DFT results

Compound; Space group; Method; Magnetization M [μB per atom]; lab value
calcite-type VBO3; R-3c; r2SCAN meta-GGA; 0.40; saturation moment per atom = 0.362 μB (single crystal, static magnetisation)